Simulation summary

Within r²SCAN+D3, willemite-type Zn2GeO4 is found to have an E_f of -1.75 eV atom⁻¹.
Within BEEF-vdW, Magnéli phase Ti4O7 is found to have a V/N of 10.9 A^3/atom. In experiments on it, the volume is 10.60 Å³/atom (diffraction).
Pb5S2I6 (C2/m) was studied in DFT-PBEsol, where its lattice parameter a equals 14.331 Å, its unit cell dimension b equals 4.406 Å and its c lattice constant equals 14.571 Å. Measurements on Pb5S2I6 (C2/m) find a = 14.338, b = 4.437, c = 14.552 Å (single crystal, single-crystal X-ray diffraction, on the paper's own axes).
EuPO4 (P21/c) was studied in PBE0, where its incompressibility equals 123 GPa. Experimentally, it has a bulk modulus of 127 GPa (polycrystal).
Within vdW-DF2, Ge is found to have an isotropic shear modulus of 34.2 GPa, an aggregate Young's modulus of 80.9 GPa, a Poisson's ratio (polycrystalline average) of 0.181, a c11 of 76.8 GPa, a c12 of 24.9 GPa and a c13 of 24.9 GPa. As measured, it has a shear modulus of 55.3 GPa, a Young's modulus of 131.7 GPa (298 K), a Poisson's ratio of 0.207 (isotropic average of measured elastic constants), a C11 of 129 GPa (diamond) and a C12 of 48.3 GPa (single crystal, 298 K).
hexagonal ReB2 was studied in r²SCAN+D3, where its incompressibility equals 361 GPa. When ReB2 (P63/mmc) is measured, the bulk modulus is 360 GPa (hexagonal ReB2, synchrotron powder XRD in diamond anvil cell).
Within RPBE, B1 LaS (remark: without LO-TO splitting) is found to have an ω_max(Γ) of 241 cm^-1.
Within DFT (r2SCAN), Cr2S3O12 (R-3) is found to have an E_f of -1.71 eV atom⁻¹. When Cr2S3O12 (R-3) is measured, the formation enthalpy is -2949.7 kJ/mol (298 K).
Within DFT (LDA), wurtzite CdS (P63mc) is found to have an incompressibility of 68 GPa. As measured, it has a bulk modulus of 62 GPa.
rock-salt LiCl (Fm-3m) was studied in DFT (r2SCAN), where its static dielectric constant κ equals 12.3. Experimentally, it has a static permittivity of 11.05 (NaCl type).
Within AM05, InAs is found to have a V/N of 28.4 A^3/atom. When it is measured, the volume is 27.79 Å³/atom (diffraction).
Within SCAN, NaAsS2 (P21/c) is found to have an E_f of -0.74 eV atom⁻¹.
Within HSEsol, marcasite-type RuSb2 is found to have a theoretical energy gap of 0.46 eV. In the lab, it shows a band gap of 0.29 eV (marcasite, single crystal, electrical resistivity).
rock-salt AgBr (Fm-3m) was studied in HSE06+D3, where its optical dielectric constant equals 5.03. Experiment gives it an electronic permittivity of 4.6 (from n squared).
chalcopyrite ZnSnAs2 (I-42d) was studied in r²SCAN0, where its theoretical energy gap equals 1.59 eV. Measurements on ZnSnAs2 (I-42d) find a band gap of 0.73 eV.
Within LAK, BiTlTe2 (R-3m) is found to have an E_f of -0.31 eV atom⁻¹.